At the DFT-HSE06 level, BaPbTi2O6 (I4mm) shows a calculated bandgap of 3.18 eV.

According to RPBE, cubic W$_3$Mo (Fm-3m, No. 225) has a calculated bandgap of 0.00 eV.

According to HSE06@PBE, HfSnSe4 (C2/m) has a calculated bandgap of 0.97 eV.

At the DFT-PBE level, orthorhombic Sn$_2$TiKO$_6$ (Amm2, No. 38) shows a calculated bandgap of 0.00 eV.

According to DFT-PBE, CaSnO3 (R-3) has a calculated bandgap of 2.90 eV. Experimentally, it has a band gap of 4.4 eV (powder, optical absorption).

According to rSCAN, InGaTe2 (P-6m2) has a calculated bandgap of 0.61 eV.

At the DFT-HSE06 level, cubic Li$_3$NaH$_4$ (Pm-3m, No. 221) shows a calculated bandgap of 4.51 eV.

At the HSE06@PBE level, the (010) surface of TaNbO5 (P21/m) (3.8 Å film) shows a calculated bandgap of 4.70 eV.

According to DFT-HSE06, ZrSn3C4 (P-43m) has a calculated bandgap of 2.69 eV.

At the PBE0@PBE level, In3GaP4 (Pm) shows a calculated bandgap of 2.10 eV. In experiments on In0.75Ga0.25P (P63mc), the band gap is 1.6 eV (nanostructure, 10 K, photoluminescence assigned to band-to-band emission).

According to PBE0@PBE, a (100) slab of alpha-cristobalite GeO$_2$ (film thickness 10.0 Å) has a calculated bandgap of 5.88 eV. Measurements on bulk GeO2 (rutile, P42/mnm) find a band gap of 4.68 eV (10 K, optical absorption).

At the DFT-r2SCAN level, a two-dimensional crystal of α-PtO$_2$ (P-3m1, No. 164) (thickness of 2 layers) shows a calculated bandgap of 1.82 eV. In experiments on PtO2 (P-3m1), the band gap is 1.8 eV (nanostructure, quoted from Jin et al.).